DFT results

| Crystal | Space group | System | Method | Remark | Result | observed |
|---|---|---|---|---|---|---|
| HfPtSSe3 | - | sheet | HSE06 | doubtful | E_vac − E_CBM 4.69 eV | - |
| MgMo4Al | C2/m | - | PET-OMat-S (machine-learned potential) | - | lowest q = 0 optical phonon frequency ν_opt (minus sign if imaginary) 122.5 cm⁻¹ | - |
| Li2TaNbO6 | P4/m | - | PBE | - | conduction-band effective mass 0.46 m_0 | - |
| ordered MgS0.5Se0.5 | P3m1 | - | PBEsol | - | volume 24.3 Å³ per atom | - |
| MoSbF | P-6m2 | - | rVV10 | - | net magnetization 0.34 μ_B/atom | - |
| Al2SeS | R3m | - | PBEsol+D3(BJ) | without LO-TO splitting | highest optical phonon frequency at Γ 489 cm⁻¹ | - |
| PrOI | P4/nmm | - | PBE | - | net magnetization 0.67 μ_B/atom | - |
| Hf3S5Se | - | sheet, +0.75% biaxial strain in its plane | HSE06 | - | E_vac − E_VBM 6.77 eV | - |
| HfNb2TiC4 | C2/m | -1.5% (100) biaxial strain | PW91+SOC | - | density of states within about 0.2 eV of the Fermi energy 0.328 states/eV per atom | - |
| W2MoO9 | Cmmm | under uniaxial strain of -0.75% in the [010] direction | HSE06@PBE | - | calculated E_gap 1.87 eV | - |
| WMoS2Se2 | P3m1 | -1.2% (0001) biaxial strain | HSE06@PBE | - | calculated E_gap 0.87 eV | WMoS2Se2 (alloy, P63/mmc): optical gap = 1.74 eV (nanostructure, UV-Vis absorbance) |
| ordered AlP0.25As0.75 | I-42m | - | PBE | - | S-wave velocity of the polycrystalline material 3.544 km s⁻¹; Debye temperature ΘD from the average sound velocity 413.2 K | - |
| Ta2NbCN2 | Pm | +2.25% strain along the [010] axis, no transverse cell relaxation | PBE | - | density of states within about 0.2 eV of the Fermi energy 0.231 states/eV per atom; E_strained − E_unstrained 11.23 meV per atom; tension-positive uniaxial stress 13.32 GPa | - |
| ordered Si0.5Sn0.5 | R-3m | +2% (11-20) biaxial strain | PET-OMat-S (machine-learned potential) | - | lowest q = 0 optical phonon frequency ν_opt (minus sign if imaginary) 53.11 cm⁻¹ | - |
| Cs | Im-3m | - | AM05 | - | volume 117.6 Å³ per atom | volume = 111.66 Å³/atom (78 K, diffraction) |
| GeHf5N8 | I-4 | - | PET-OMat-S (machine-learned potential) | - | volume 14.7 Å³ per atom | - |